Computed values

TiSnPtS6 in R3 by r2SCAN+D3(BJ) -> electron effective mass 1.22 m_0
rhombohedral Zr₃NO in R3̄, +3.38% shear, axes [11̄00] and [0001] by DFT-LDA -> density of states N(E) averaged over approximately E_F ± 0.2 eV 0.492 states/eV per atom
orthorhombic LiCuAlGaSe₄ in Ama2 by PBEsol+D3(BJ) (remark: doubtful: it includes the strain energy of another functional's geometry) -> formation enthalpy -0.68 eV/atom
triclinic C₁₁H₂₄Cl₆Ga₂Te₂ in P1̄ by r2SCAN0 -> calculated band gap E_g 6.01 eV
Zr2RuNiBi2 in I-42d by r2SCAN meta-GGA -> B_0 127 GPa
Au2CdSiSe3Te in Cm by r2SCAN meta-GGA -> calculated band gap E_g 0.34 eV
cubic Ti₃ZrO in Pm3̄m by MACE-MPA-0 (machine-learned potential) (remark: without LO-TO splitting) -> top zone-centre optical mode 381 cm⁻¹
hexagonal antimony trioxide in P6₃mc, pressurized to 4 GPa by PET-OMat-S (machine-learned potential) -> atomic volume 13.6 Å^3/atom; vs experiment: Sb2O3 (Fd-3m) at ambient pressure: volume 17.17 Å³/atom (diffraction)
hexagonal La₃MnAlS₇ in P6₃, ferromagnetically ordered by HSE12 -> magnetization M 0.42 μB/atom
TaTi3P2 in I4mm by HSE06 hybrid DFT -> calculated band gap E_g 0.00 eV
trigonal Ga₂AlNAs₂ in P3m1 by DFT (PBEsol) -> atomic volume 18.7 Å^3/atom
cubic W₃Sn in Pm3̄n by r2SCAN+SOC -> formation enthalpy 0.41 eV/atom
ScTiCu in P-62m by r2SCAN meta-GGA -> atomic volume 17.8 Å^3/atom
orthorhombic ZnSiSbAs in I2₁2₁2₁ by DFT (PBEsol) -> Hill shear modulus 36.30 GPa, VRH-averaged elastic modulus E 91.67 GPa, Poisson's ratio (Hill) 0.263, isotropic aggregate V_P 4.758 km s⁻¹, transverse acoustic velocity v_T in polycrystalline form 2.700 km s⁻¹
cubic Fe₄CoRh in F4̄3m by SevenNet-l3i5 (machine-learned potential) (remark: without LO-TO splitting) -> top zone-centre optical mode 451 cm⁻¹
cubic TiMnCoGa in F4̄3m, (001) biaxial strain, ε = -0.8% by AM05 -> density of states N(E) averaged over approximately E_F ± 0.2 eV 1.639 states/eV per atom, Fermi velocity averaged over the Fermi surface 1.225 10⁵ m/s, highest spin moment of any atom 0.000 μB
monoclinic C₅H₁₃Cl₃N₂Zn in P2₁ by rVV10 -> electron effective mass 1.15 m_0
LaPt in P63/mmc by HSE06 hybrid DFT -> B_0 86 GPa
tetragonal Na₂ZnSnSe₄ in I4̄2m, pressurized to 1 GPa by r2SCAN meta-GGA (remark: doubtful: two programs disagree under PBEsol) -> electron effective mass 0.46 m_0
zircon-type ScVO4 in I41/amd, -1.2% uniaxial strain along [001] by HSE06 hybrid DFT -> energy at which optical absorption first reaches 10 per micrometre 5.261 eV, spectral reflectance at 589 nm 12.92 %, real refractive index (589 nm) 2.122, imaginary refractive index (589 nm) 0.000, real refractive index (193 nm) 2.565, imaginary refractive index (193 nm) 1.050
rhombohedral Fe₆C₃N₂ in R3̄m, pressurized to 6 GPa by HSE06 hybrid DFT -> calculated band gap E_g 0.00 eV
tetragonal sodium lanthanum titanate in P4/mmm by PBEsol+U -> calculated band gap E_g 2.51 eV
monoclinic AsS₂ in P2₁ by r2SCAN+D3(BJ) -> Hill shear modulus 12.00 GPa, VRH-averaged elastic modulus E 29.19 GPa, Poisson's ratio (Hill) 0.216
monoclinic Ag₂Cu₂CrTe₄ in C2/m, at the lattice parameters of Na₂Cu₂CrTe₄ by r2SCAN meta-GGA -> average nearest-neighbor distance 2.695 Å, ⟨d_NN⟩ (Ag site, 14-fold coordination) 3.412 Å